Task: estimate the r2SCAN result for Na2Ti4O9 [C2/m].
Answer: total (electronic + ionic) dielectric constant 42.4

Q: What does r2SCAN give for zircon-type HfSiO4?
A: The total (electronic + ionic) dielectric constant is 11.6.
In experiments on HfSiO4 (I41/amd), the static permittivity is 9.71 (powder, LCR meter at 1 MHz).

Q: What does r2SCAN give for alpha-ZrF4?
A: The total (electronic + ionic) dielectric constant is 11.0.

Task: estimate the HSE06 result for monoclinic BiNbO4 [C2/c].
Answer: total (electronic + ionic) dielectric constant 76.3
Experiment gives BiNbO4 (Pnna) a static permittivity of 41 (ceramic, sintered at 920 C with ZnO-B2O3 aid, microwave frequency).

Task: estimate the r2SCAN+rVV10 result for trigonal Tl2SnSb2S6 [P-3].
Answer: total (electronic + ionic) dielectric constant 19.7

Q: What does r2SCAN give for triclinic ordered Cd0.5Zn0.5Se2C2N2 [P1]?
A: The total (electronic + ionic) dielectric constant is 4.9.

Q: What does r2SCAN give for orthorhombic BiMg2O2(PO4) [Pnma]?
A: The total (electronic + ionic) dielectric constant is 11.5.

Task: estimate the r2SCAN result for orthorhombic KNbB2O6 [Pmn2_1].
Answer: total (electronic + ionic) dielectric constant 10.5